Calculated properties

BaCoRhAsP (space group C222), (1+1) SL / PET-OMat-S (machine-learned potential) / polycrystalline shear modulus in the Voigt-Reuss-Hill approximation 28.80 GPa / E_Hill 75.48 GPa / polycrystalline Poisson's ratio ν (Hill average) 0.310 / aggregate compressional wave velocity VP 3.958 km s⁻¹ / vt (polycrystal) 2.076 km s⁻¹ / Debye temperature from elastic wave velocities 254.1 K
Fe2Co4ZnSi (space group P4/mmm), (1+1) SL / DFT (r2SCAN) / formation energy per atom -0.28 eV per atom
LuOBr, two-dimensional structure, bilayer, 0° twist, Br atop Br / rVV10 / IP 7.15 eV
Ba3STeSe (space group P2/m), (1+1) SL / TASK / calculated energy band gap 3.11 eV
OsRuN4 (space group Pmn21), (2+2) SL / PBEsol+SOC (remark: doubtful: it includes the strain energy of another functional's geometry) / formation energy per atom 0.23 eV per atom
Co2Al2SiGe (space group P4/nmm), 2 + 2 superlattice / PBEsol+SOC / near-Fermi-level density of states (DOS, window half-width ≈ 0.4 eV) 0.527 states/eV per atom
HfTiV4Mo2N4 (space group Pmm2), 1 + 1 superlattice / DFT (LDA) / calculated energy band gap 0.00 eV
SrFeCoP2 (space group I-4m2) / hybrid DFT (HSE06) / calculated energy band gap 0.00 eV
Ir3Ni2 (space group R-3m) / PBEsol+DMFT / largest lasting magnetic moment of any d shell in the paramagnetic regime 0.189 μB / highest instantaneous on-site magnetic moment of the d electrons 1.053 μB / mass enhancement m*/m 1.373
ordered Pd3Al0.5In0.5 (space group Fm-3m), (1+1) SL / DFT (r2SCAN) / cell volume per atom 15.3 A^3/atom
ordered NbCo2Al0.5Ga0.5 (space group P4/nmm), (2+2) SL / MACE-MPA-0 (machine-learned potential) / bulk modulus B 209 GPa
ordered NbSe0.5S0.5 (space group Pmm2), (2+2) SL / PET-OMat-S (machine-learned potential) / cell volume per atom 17.0 A^3/atom
Co3Ni3Pt2 (space group Pmmn), (2+2) SL / DFT-PBEsol / D_calc 13.22 g/cm3 / nearest-neighbor distance averaged over all atoms 2.534 Å / lattice parameter a 3.596 Å / b 7.185 Å / lattice constant c 7.224 Å / mean separation ⟨d⟩ between cobalt and its 12 closest neighbors 2.541 Å
Fe2CoNi (space group Pmmm) / SevenNet-l3i5 (machine-learned potential) / formation energy per atom -0.08 eV per atom
BaAg2 (space group P6/mmm) / v2-sregTM / near-Fermi-level density of states (DOS, window half-width ≈ 0.4 eV) 0.453 states/eV per atom
IrSnPb (space group P4/nmm), (1+1) SL / rSCAN / reflectivity R(λ = 589 nm) 58.37 % / n at 589 nm 2.897 / extinction coefficient k at 589 nm 3.556 / n at 193 nm 1.319 / extinction coefficient k at 193 nm 2.304
greenockite (CdS) / PET-OMAD-S (machine-learned potential) / cell volume per atom 24.8 A^3/atom; vs experiment: volume 25.12 Å³/atom (diffraction)
Os2MnCoSn8 (space group P422), (1+1) SL / DFT (r2SCAN) / net magnetic moment μ 0.29 Bohr magnetons per atom
ordered Al0.5In0.5Se (space group Pmmn), (2+2) SL / hybrid DFT (HSE06) (remark: doubtful) / me* 0.15 m₀
ordered PbSe0.5S0.5 (space group P4/mmm), (3+3) SL / DFT-PBEsol / polycrystalline shear modulus in the Voigt-Reuss-Hill approximation 31.43 GPa / E_Hill 79.53 GPa / polycrystalline Poisson's ratio ν (Hill average) 0.265 / aggregate compressional wave velocity VP 3.496 km s⁻¹ / vt (polycrystal) 1.975 km s⁻¹ / Debye temperature from elastic wave velocities 217.8 K
TiCo2AsP (space group P-3m1), (2+2) SL / SevenNet-l3i5 (machine-learned potential) / polycrystalline shear modulus in the Voigt-Reuss-Hill approximation 37.18 GPa / E_Hill 103.1 GPa / C11 218.5 GPa / C12 146.8 GPa / C13 108.8 GPa / C33 200.6 GPa
LaCoIn2Bi (space group P4/mmm) / HSEsol / calculated energy band gap 0.00 eV
tetragonal scheelite BiVO4 (space group I41/a) / hybrid DFT (HSE06) / calculated energy band gap 3.26 eV
Cu4Sn2BiSb (space group P-6m2), (2+2) SL / DFT (r2SCAN) / formation energy per atom 0.05 eV per atom
CsBrCl2 (space group R-3m) / hybrid DFT (HSE06) / D_calc 3.342 g/cm3 / nearest-neighbor distance averaged over all atoms 2.687 Å / lattice parameter a 6.389 Å / lattice constant c 11.96 Å / mean separation ⟨d⟩ between cesium and its 8 closest neighbors 3.681 Å
Ti2TaWMo2Co2 (space group Pmm2), (1+1) SL / DFT (r2SCAN) (remark: doubtful) / formation energy per atom -0.04 eV per atom
Zn3Ir3Co2 (space group Pmmn), (2+2) SL / DFT-PBEsol (remark: doubtful) / cell volume per atom 12.9 A^3/atom
LiNbO3-type ZnGeO3 / mTASK / median optical transition energy 12.16 eV
ZrCoGe (space group Pnma) / optB88-vdW (remark: doubtful: it includes the strain energy of another functional's geometry) / formation energy per atom -0.71 eV per atom
Na2NiCuAs2 (space group P-6m2) / DFT-PBEsol / C33 40.32 GPa / C44 15.95 GPa / polycrystalline Poisson's ratio ν (Hill average) 0.299 / aggregate compressional wave velocity VP 4.214 km s⁻¹ / vt (polycrystal) 2.257 km s⁻¹ / Debye temperature from elastic wave velocities 277.9 K
YSc2Pd3 (space group P4/mmm) / PBEsol+SOC / near-Fermi-level density of states (DOS, window half-width ≈ 0.4 eV) 0.694 states/eV per atom
ordered InSe0.5S0.5, two-dimensional structure, bilayer, 180° twist, S on top of Se / rev-vdW-DF2 (remark: doubtful) / conduction band minimum below the vacuum level 4.74 eV